Task: estimate the r2SCAN result for a substitutionally disordered alloy of Ca$_{2.5}$Sr$_{1.5}$IrO$_6$ in R-3c.
Answer: volume 13.5 Å³ per atom

Task: estimate the r²SCAN+U result for a substitutionally disordered alloy of (Fe$_x$In$_{1-x}$)$_2$O$_3$ (x = 0.375) in R-3c.
Answer: volume 11.8 Å³ per atom

Task: estimate the r2SCAN result for a substitutionally disordered alloy of Y$_x$Bi$_{1-x}$VO$_4$ (x = 0.875) in I4$_1$/amd.
Answer: volume 13.4 Å³ per atom

Task: estimate the r2SCAN result for Ba4Zr3O10 in I4/mmm.
Answer: volume 15.7 Å³ per atom

Q: What does r2SCAN give for a substitutionally disordered alloy of Cu$_2$Hg$_{0.25}$Fe$_{0.75}$SiS$_4$ in Pmn2$_1$?
A: The volume is 18.2 Å³ per atom.

Q: What does r²SCAN+rVV10 give for Au$_2$SeTe in Cm?
A: The volume is 24.7 Å³ per atom.

Task: estimate the r²SCAN+rVV10 result for Cd$_2$HgMgS$_4$ in I-42m.
Answer: volume 24.5 Å³ per atom

Q: What does r2SCAN give for CuAu-ordered CuInS2 in P-4m2?
A: The volume is 21.2 Å³ per atom.
Measurements on CuInS2 (I-42d) find a volume of 21.22 Å³/atom (diffraction).

Q: What does r²SCAN+rVV10 give for barium hexafluoroantimonate in P-1?
A: The volume is 13.9 Å³ per atom.

Q: What does r2SCAN give for tetragonal perovskite SRO in I4/mcm?
A: The volume is 12.1 Å³ per atom.
In experiments on SrRuO3 (Pnma), the volume is 12.08 Å³/atom (diffraction).

Task: estimate the r2SCAN result for a substitutionally disordered alloy of Cu$_2$ZnSiSe$_2$S$_2$ in Pmn2$_1$.
Answer: volume 19.5 Å³ per atom

Task: estimate the r2SCAN result for MnNb$_4$S$_8$ in P6$_3$/mmc.
Answer: volume 18.8 Å³ per atom
Experiment gives it a volume of 18.39 Å³/atom (diffraction).